Computed values

r²SCAN+rVV10 gives disodium sulfide (Na2S) [P63mc] (remark: without LO-TO splitting) a highest phonon wavenumber at q = 0 (without LO–TO splitting) of 256 cm-1.
DFT-HSE06 gives KAuSe [Cmcm] (remark: without LO-TO splitting) a highest phonon wavenumber at q = 0 (without LO–TO splitting) of 231 cm-1.
DFT-r2SCAN gives Rb3TbCl6 [R3] (remark: without LO-TO splitting) a highest phonon wavenumber at q = 0 (without LO–TO splitting) of 265 cm-1.
DFT-r2SCAN predicts that sulvanite-type copper tantalum selenide (remark: without LO-TO splitting) has a highest phonon wavenumber at q = 0 (without LO–TO splitting) of 280 cm-1.
r²SCAN+rVV10 gives Bi2PbCs2Te5 [R3m] (remark: without LO-TO splitting) a highest phonon wavenumber at q = 0 (without LO–TO splitting) of 139 cm-1.
r²SCAN+rVV10 gives TaRhO4 [P-421m] (remark: without LO-TO splitting) a highest phonon wavenumber at q = 0 (without LO–TO splitting) of 851 cm-1.
r²SCAN+rVV10 predicts that VO2(OH) [Cc] (remark: without LO-TO splitting) has a highest phonon wavenumber at q = 0 (without LO–TO splitting) of 3331 cm-1.
DFT-HSE06 predicts that TaHg2NaF8 [P2/m] (remark: without LO-TO splitting) has a highest phonon wavenumber at q = 0 (without LO–TO splitting) of 698 cm-1.
r²SCAN+rVV10 gives GaCdSbS [R3m] (remark: without LO-TO splitting) a highest phonon wavenumber at q = 0 (without LO–TO splitting) of 307 cm-1.
DFT-HSE06 gives barium squarate (BaC4O4) [I4/mcm] (remark: without LO-TO splitting) a highest phonon wavenumber at q = 0 (without LO–TO splitting) of 1871 cm-1.
r²SCAN+rVV10 gives CsClO2 [Cmcm] (remark: without LO-TO splitting) a highest phonon wavenumber at q = 0 (without LO–TO splitting) of 830 cm-1.
DFT-r2SCAN predicts that cobaltite (cobalt arsenic sulfide) (remark: without LO-TO splitting) has a highest phonon wavenumber at q = 0 (without LO–TO splitting) of 408 cm-1.
DFT-r2SCAN gives Dy2Ti3O9 [Pnma] (remark: without LO-TO splitting) a highest phonon wavenumber at q = 0 (without LO–TO splitting) of 1019 cm-1.
r²SCAN+rVV10 predicts that K2GeAs2 [Ibam] (remark: without LO-TO splitting) has a highest phonon wavenumber at q = 0 (without LO–TO splitting) of 276 cm-1.
DFT-r2SCAN predicts that AlSrSiN3 [Cc] (remark: without LO-TO splitting) has a highest phonon wavenumber at q = 0 (without LO–TO splitting) of 954 cm-1.
As measured, La2MgTiO6 (P21/c) has a highest zone-centre phonon of 722.2 cm⁻¹ (powder, Raman). DFT-r2SCAN gives double perovskite lanthanum magnesium titanate (remark: without LO-TO splitting) a highest phonon wavenumber at q = 0 (without LO–TO splitting) of 749 cm-1.